We ran PBEsol on NiAs-type CuSn [P6₃/mmc] (9 GPa) and found that its V/N is 16.9 Å^3/atom. In experiments on CuSn (P63/mmc) at ambient pressure, the volume is 19.33 Å³/atom (diffraction).
We ran PET-OMat-S (machine-learned potential) on tetragonal InBa₂PO₆ [P4/mmm] and found that its bulk modulus is 106 GPa.
When rutile-type zirconia [P4₂/mnm] is calculated with LDA, the V/N is 12.4 Å^3/atom. Measurements on ZrO2 (P21/c) find a volume of 11.70 Å³/atom (diffraction).
When orthorhombic FeYB₂ [Pnma] is calculated with PBE, the maximum local spin moment is 1.110 μB.
When tetragonal Zr₂CN [P4/mmm] is calculated with PBEsol, the crystal density is 7.050 g/cc, the ⟨d_NN⟩ is 2.306 Å, the length of lattice vector a is 3.263 Å, the unit cell dimension c is 4.611 Å and the mean bond length between the Zr site and its 6 nearest neighbours is 2.307 Å.
When trigonal Al₂Zr₄CN [P3̄1m] is calculated with BLYP, the average DOS within approximately ±0.4 eV of the Fermi level is 0.366 states/eV per atom.
When a sheet of MoSSe is calculated with LDA, the calculated band-gap energy is 1.74 eV.
When CuPt-ordered AlGaAs₂ (-0.75% uniaxial deformation along [0001]) is calculated with GFN1-xTB (tight binding), the V/N is 22.7 Å^3/atom.
We ran HSE06 on tetragonal titanium dioxide [P4₂/nmc] (in the HfO₂ lattice) and found that its calculated band-gap energy is 3.12 eV. Experimentally, unstrained TiO2 (anatase, I41/amd) has a band gap of 3.2 eV (bulk).
We ran PBEsol on a 2D form of ZrWS₃Se (in the WMoS₃Se lattice) (remark: doubtful) and found that its work function is 5.57 eV.
We ran r2SCAN on monoclinic Ge₆Sn₂Se₇Te [Pm] and found that its smallest first-neighbour distance of selenium is 2.566 Å and its first-shell Se bond distance (max.) is 3.264 Å.
When a 2D form of indium monoselenide (uniaxial Δa/a_0 = +4% at fixed transverse dimensions, with a the shortest lattice vector) is calculated with CHGNet 0.3.0 (machine-learned potential), the strain energy E_s is 2.501 meV/atom and the uniaxial stress (tension positive) is 0.364 N/m.
We ran PBE on Ba2ZrTiO6 [P4/mmm] (-2.4% biaxial strain in the (110) plane) and found that its length of lattice vector a is 5.810 Å, its unit cell dimension c is 4.060 Å, its crystal density is 6.182 g/cc, its ⟨d_NN⟩ is 2.172 Å, its smallest first-neighbour distance of zirconium is 2.030 Å and its first-shell Zr bond distance (max.) is 2.152 Å.
When anti-K2NiF4-type Ca₄P₂O ((110)-plane biaxial strain: +2.25%) is calculated with HSE06@PBE, the calculated band-gap energy is 2.27 eV.
When orthorhombic Fe₅Mn₃ [Cmm2] (12 GPa) is calculated with MEAM (force field), the V/N is 11.2 Å^3/atom.
When rhombohedral ZnCdTe₂ [R3̄m] is calculated with r2SCAN, the length of lattice vector a is 4.164 Å, the unit cell dimension c is 20.61 Å, the crystal density is 6.969 g/cc and the ⟨d_NN⟩ is 2.921 Å.